First-principles data

We ran TASK on MgZn3S2Te2 (P3m1) and found that its calculated largest energy gap near the Fermi level is 1.367 eV and its calculated energy separation between the highest filled and lowest empty states is 1.367 eV.

We ran HSE06 hybrid DFT on a neutral Te vacancy (next to 4 Cd) in Cd4HgSeTe4 (Cm) (30-atom cell) and found that its calculated largest energy gap near the Fermi level is 1.504 eV and its calculated energy separation between the highest filled and lowest empty states is 1.504 eV.

We ran DD-r2SCANH on a neutral Re vacancy in scheelite-type potassium perrhenate (simulation box of 24 atoms) (remark: doubtful) and found that its calculated largest energy gap near the Fermi level is 3.067 eV.

When a H substitutional on O (site 3 of 4) in CaGa4O7 (C2/c) (1/14 substitution) is calculated with r2SCAN+D3(BJ), the calculated largest energy gap near the Fermi level is 3.240 eV and the calculated energy separation between the highest filled and lowest empty states is 0.000 eV.

In the lab, undoped Si (4-layer polytype, P63/mmc) shows a band gap of 1.2 eV (optical transmission). We ran r2SCAN+rVV10 on Cd substituting for Si in hexagonal diamond Si (P63/mmc) (1 in 48) (remark: doubtful: the moment doesn't fit the electron count, so bands are partly filled on this k-mesh) and found that its calculated largest energy gap near the Fermi level is 0.272 eV and its calculated energy separation between the highest filled and lowest empty states is 0.000 eV.

We ran HSE06 hybrid DFT on BaHfP2O8 (C2/m) and found that its calculated largest energy gap near the Fermi level is 6.744 eV and its calculated energy separation between the highest filled and lowest empty states is 6.744 eV.

When RbKMgH4 (I4mm) is calculated with B1WC, the calculated largest energy gap near the Fermi level is 4.302 eV and the calculated energy separation between the highest filled and lowest empty states is 4.302 eV.

We ran B3PW91 on a Ba substitutional on K (12-fold site) in K3CrO8 (I-42m) (1/6 substitution) and found that its calculated largest energy gap near the Fermi level is 2.024 eV, its calculated energy separation between the highest filled and lowest empty states is 0.000 eV, its net spin magnetization integrated over the cell is 3 μB and its maximum local spin moment is 1.790 μB.

When CaScCuS2Te (Cmcm) is calculated with HSE06 hybrid DFT, the calculated largest energy gap near the Fermi level is 0.849 eV and the calculated energy separation between the highest filled and lowest empty states is 0.849 eV.

In the lab, undoped LuVO4 (I41/amd) shows a band gap of 3.8 eV (single crystal). We ran r2SCAN meta-GGA on an Ir substitutional on Lu in LuVO4 (lutetium orthovanadate) (C2/c) (1/4 substitution) and found that its calculated largest energy gap near the Fermi level is 1.368 eV and its calculated energy separation between the highest filled and lowest empty states is 1.368 eV.

When ScInGaN3 (C2) is calculated with HSE06 hybrid DFT, the calculated largest energy gap near the Fermi level is 3.065 eV and the calculated energy separation between the highest filled and lowest empty states is 3.065 eV.

When neutral antisite Fe on the Pd sublattice in PdFeCl4 (I-4) (simulation box of 24 atoms) is calculated with B3PW91 (remark: doubtful), the calculated largest energy gap near the Fermi level is 1.726 eV.

When NbCl2BrI (Immm) is calculated with evGW0@r2SCAN, the calculated largest energy gap near the Fermi level is 2.382 eV and the calculated energy separation between the highest filled and lowest empty states is 2.382 eV.

We ran HSE06 hybrid DFT on neutral antisite Ga on the Sc sublattice (site 2 of 2) in Sc3GaAl2N6 (P-3m1) (simulation box of 48 atoms) and found that its calculated largest energy gap near the Fermi level is 2.323 eV and its calculated energy separation between the highest filled and lowest empty states is 2.323 eV.

When Sb substituting for Se (3-fold site) in ScCuSe2 (P3m1) (1 in 18) is calculated with r2SCAN meta-GGA, the calculated largest energy gap near the Fermi level is 0.605 eV and the calculated energy separation between the highest filled and lowest empty states is 0.000 eV.

We ran optB86b-vdW on Ga7Te10 (R32) and found that its calculated largest energy gap near the Fermi level is 0.847 eV and its calculated energy separation between the highest filled and lowest empty states is 0.847 eV.

When an Au substitutional on In (site 1 of 2) in monoclinic indium vanadate (C2/m) (1/4 substitution) is calculated with DFT-LDA (remark: doubtful), the calculated largest energy gap near the Fermi level is 1.702 eV.

We ran DD-PBE0 on Sn3S4Se2 (P3m1) and found that its calculated largest energy gap near the Fermi level is 1.647 eV and its calculated energy separation between the highest filled and lowest empty states is 1.647 eV.

When undoped AgCd2GaS4 (Pmn21) is measured, the band gap is 2.28 eV (single crystal, 297 K, optical absorption edge). When Co substituting for Ga in AgCd2GaS4 (Pmn21) (1 in 4) is calculated with PBE0, the calculated largest energy gap near the Fermi level is 2.115 eV, the calculated energy separation between the highest filled and lowest empty states is 2.115 eV, the net spin magnetization integrated over the cell is 4 μB and the maximum local spin moment is 2.810 μB.

We ran rVV10 on neutral antisite Hf on the Zr sublattice (site 2 of 2) in HfZr2TiS8 (Cm) (simulation box of 24 atoms) and found that its calculated largest energy gap near the Fermi level is 0.430 eV and its calculated energy separation between the highest filled and lowest empty states is 0.430 eV.

Experimentally, Mg2SiO4 (forsterite, Pnma) has a band gap of 7.8 eV. We ran DD-PBE0 on Mg2SiO4 (magnesium orthosilicate) (P-3m1) and found that its calculated largest energy gap near the Fermi level is 8.511 eV and its calculated energy separation between the highest filled and lowest empty states is 8.511 eV.

When a neutral Sr vacancy (16-fold site) in Li4Sr3Si2N6 (C2/m) (simulation box of 45 atoms) is calculated with HSE06 hybrid DFT, the calculated largest energy gap near the Fermi level is 2.740 eV, the calculated energy separation between the highest filled and lowest empty states is 0.373 eV, the net spin magnetization integrated over the cell is 2 μB and the maximum local spin moment is 0.264 μB.

Experiment gives Cu2ZnGeSe4 (I-4) a band gap of 1.38 eV (powder, diffuse reflectance). When stannite-type copper zinc germanium selenide is calculated with HSE06 hybrid DFT (remark: doubtful), the calculated largest energy gap near the Fermi level is 0.846 eV.

When a Cd substitutional on Cu in CaCu2O4 (Pmna) (1/8 substitution) is calculated with HSE06 hybrid DFT, the calculated largest energy gap near the Fermi level is 1.509 eV, the calculated energy separation between the highest filled and lowest empty states is 1.509 eV, the net spin magnetization integrated over the cell is 1 μB and the maximum local spin moment is 0.443 μB.

We ran HSE06 hybrid DFT on a Rh substitutional on Al in WAlO4 (C2/m) (1/6 substitution) and found that its calculated largest energy gap near the Fermi level is 1.910 eV and its calculated energy separation between the highest filled and lowest empty states is 1.910 eV.

Experimentally, TlSbS2 (P-1) has a band gap of 1.67 eV (direct). We ran RS-DDH on triclinic thallium antimony sulfide and found that its calculated largest energy gap near the Fermi level is 1.495 eV and its calculated energy separation between the highest filled and lowest empty states is 1.495 eV.

As measured, undoped LiCoPO4 (Pnma) has an optical gap of 4.6 eV (powder, main absorption edge in diffuse reflectance). When a neutral Li-on-P antisite in LiCoPO4 (C2/c) (42-atom cell) is calculated with r2SCAN50, the calculated largest energy gap near the Fermi level is 6.531 eV, the calculated energy separation between the highest filled and lowest empty states is 6.531 eV, the net spin magnetization integrated over the cell is 22 μB and the maximum local spin moment is 3.289 μB.

In the lab, NiWO4 (P2/c) shows an optical gap of 3.0 eV (from a Tauc plot that assumes an indirect gap, at room temperature, by optical absorption, on a platelet of compacted powder) and an ordered moment of 2.25 μB (for Ni, by neutron diffraction, on a single crystal). When NiWO4 (nickel tungstate) (P2/c) is calculated with HSE06 hybrid DFT (remark: not the ground state), the calculated largest energy gap near the Fermi level is 3.432 eV, the calculated energy separation between the highest filled and lowest empty states is 3.432 eV and the maximum local spin moment is 1.747 μB.

When a H substitutional on O (5-fold site) in Ba2LaNbO6 (C2/m) (1/24 substitution) is calculated with r2SCAN meta-GGA, the calculated largest energy gap near the Fermi level is 3.737 eV and the calculated energy separation between the highest filled and lowest empty states is 0.000 eV.

When undoped V2O5 (Pmmn) is measured, the band gap is 2.3 eV. We ran DFT (PBEsol) on an Ir substitutional on vanadium in alpha-vanadium(V) oxide (1/8 substitution) (remark: doubtful) and found that its calculated largest energy gap near the Fermi level is 0.282 eV.

We ran r2SCAN meta-GGA on a neutral P vacancy (next to 3 Al and 1 In) in InAl5P6 (C222) (simulation box of 24 atoms) and found that its calculated largest energy gap near the Fermi level is 0.843 eV and its calculated energy separation between the highest filled and lowest empty states is 0.000 eV.

Experiment gives undoped MgSiO3 (enstatite, Pbca) a band gap of 8.8 eV (300 K, normal-incidence specular reflectance). We ran HISS on an Ag substitutional on Mg in CaIrO3-type magnesium metasilicate (1/12 substitution) and found that its calculated largest energy gap near the Fermi level is 4.782 eV, its calculated energy separation between the highest filled and lowest empty states is 2.925 eV, its net spin magnetization integrated over the cell is 1 μB and its maximum local spin moment is 0.574 μB.